Computed values

Cs4Mg2SnSi (Amm2) by LDA (remark: doubtful: the gap is so narrow that the bands may be inverted) => electron band mass 0.25 mₑ
BeAl2SiN4 (No. 121) by HSE06 => calculated band gap 4.71 eV
K3ZnF6 (No. 2), under biaxial strain of +3% in the (001) plane by PBEsol (remark: doubtful: a missing or small moment may come from starting with too little spin, or none) => electronic DOS in a window of about ±0.2 eV centered on the Fermi energy 1.010 states/eV per atom
Li4SrP2 (R-3m) by LDA => formation energy from the elements -0.89 eV per atom
MgRh5 (No. 189) by MACE-MPA-0 (machine-learned potential) (remark: without LO-TO splitting) => top zone-centre optical mode 282 1/cm
Cs2CdSnI6 (No. 225) by PET-OMat-S (machine-learned potential) (remark: without LO-TO splitting) => top zone-centre optical mode 115 1/cm
CaInVF6 (No. 149), -1.5% uniaxial deformation along [0001] by HSEsol => magnetization M 0.22 μB/atom
MgS (No. 136), in the MgSe lattice by mBEEF => calculated band gap 3.86 eV
BiSbV2O8 (No. 3) by PBEsol (remark: doubtful: two programs disagree under PBEsol) => VRH Poisson's ratio 0.119
Pb4GeS4Se (R3m) by PBEsol (remark: doubtful: the gap is so narrow that the bands may be crossed or inverted) => calculated minimum vertical band gap 0.097 eV
KNa2Sc3Se6 (No. 8) by HISS+SOC => calculated minimum vertical band gap 3.298 eV
cubic CdO2 (No. 205), under biaxial strain of -2.4% in the (110) plane by PBEsol => static dielectric constant κ 10.0
MoAu (No. 11) by PBEsol => volume 16.5 Å³ per atom
KNaRb2Se2 (No. 99) by HSE06 => volume 37.2 Å³ per atom
SrCoSi (No. 129) by MACE-MPA-0 (machine-learned potential) => arithmetic mean of the Voigt and Reuss shear moduli 24.68 GPa, Young's modulus (Voigt–Reuss–Hill average) 62.07 GPa, elastic tensor component C11 113.2 GPa, elastic tensor component C12 18.99 GPa, elastic tensor component C13 29.62 GPa, elastic tensor component C33 40.87 GPa
Mg3CdO4 (No. 187), in the Mg3ZnO4 lattice by HSE06+BSE => binding energy E_bind of the lowest momentum-direct exciton 0.542 eV, EX (lowest bright state) 2.763 eV, refractive index n at 589 nm with electron-hole interaction 1.893
RbCuTe (No. 187) by PBEsol => electron band mass 0.10 mₑ
In4As3Sb (R3m) by PBEsol => formation energy from the elements -0.15 eV per atom
rock-salt CdS (Fm-3m), -1% biaxial strain in the (001) plane by evGW@r²SCAN => calculated minimum vertical band gap 2.970 eV; vs lab value: unstrained CdS (P63mc): band gap = 2.42 eV
InGa2AlSb4 (No. 111) by MACE-MPA-0 (machine-learned potential) (remark: without LO-TO splitting) => top zone-centre optical mode 284 1/cm
InGa3P2Sb2 (No. 160) by HSE06 => calculated band gap 0.00 eV
Zr2PdN (No. 160), in the Ti2PdN lattice by PBEsol => basal-plane resistivity due to electron-phonon scattering at 300 K 10.67 micro-ohm cm, c-axis ρe-ph at 300 K 42.41 micro-ohm cm, electron-phonon interaction constant lambda 0.233, electron MFP at 300 K 10.45 nm
Ga2SeTe2 (Imm2) by PET-MAD-S 1.6 (machine-learned potential) (remark: without LO-TO splitting) => top zone-centre optical mode 261 1/cm
In4BSb5 (R3m) by PBEsol (remark: without LO-TO splitting) => top zone-centre optical mode 520 1/cm